fluorite-type tin dioxide by DFT-HSE06 -> mean atomic volume 10.7 Å³ per atom; vs measured: SnO2 (P42/mnm): volume 11.91 Å³/atom (diffraction)
GaAu3Sr2 (Pmm2) by DFT (LDA) -> electronic density of states near the Fermi level (within about 0.2 eV) 0.527 states/eV per atom
InAgMg2S4 (Cm) by DFT-r2SCAN -> calculated energy gap 1.05 eV
t-hafnium oxide by DFT-PBEsol -> long-wavelength refractive index n∞ averaged over polarisation directions 2.276, optical birefringence (extraordinary minus ordinary) -0.112; vs measured: HfO2 (phase not stated): refractive index 1.95 (infrared)
argutite (germanium dioxide) by DFT-PBEsol -> mean atomic volume 9.4 Å³ per atom; vs measured: volume 9.26 Å³/atom (diffraction)
CuRh2Zn (I-4m2) by DFT-r2SCAN -> density 10.54 g/cm3, mean nearest-neighbour (NN) spacing 2.640 Å, length of lattice vector a 3.733 Å, unit-cell parameter c 7.568 Å, average of the 12 shortest interatomic distances from the Cu site 2.652 Å
WTa2N3 (Amm2) by DFT (LDA) (remark: doubtful: it includes the strain energy of another functional's geometry) -> formation energy -1.45 eV per atom
Cd2Zn2Se3Te (Pm) by SG4 -> arithmetic mean of the Voigt and Reuss shear moduli 17.51 GPa, E_VRH 47.20 GPa, Poisson's ratio (Voigt–Reuss–Hill average) 0.348, longitudinal acoustic velocity (polycrystalline average) 3.651 km s⁻¹, shear sound speed (polycrystalline) 1.764 km s⁻¹
NbBiBa2O6 (R-3), under biaxial strain of -1% in the (0001) plane by HSE06+BSE -> n(589 nm) with excitonic effects 2.553
Zn6ZrSc2 (P6/mmm) by MACE-MPA-0 (machine-learned potential) -> arithmetic mean of the Voigt and Reuss shear moduli 52.49 GPa, E_VRH 128.5 GPa, single-crystal elastic constant C11 179.1 GPa, single-crystal elastic constant C12 45.30 GPa, single-crystal elastic constant C13 43.40 GPa, single-crystal elastic constant C33 101.3 GPa
HfTaNbC3 (Imm2), -0.5% uniaxial strain along [100] by DFT-HSE06 -> electronic density of states near the Fermi level (within about 0.2 eV) 0.245 states/eV per atom, ΔE vs. the undeformed cell 0.457 meV/atom, tension-positive uniaxial stress -2.677 GPa
GaLi3 (Fm-3m), (110) plane strained biaxially by -3.6%, remaining dimensions unchanged by DFT-HSE06 -> calculated energy gap 0.00 eV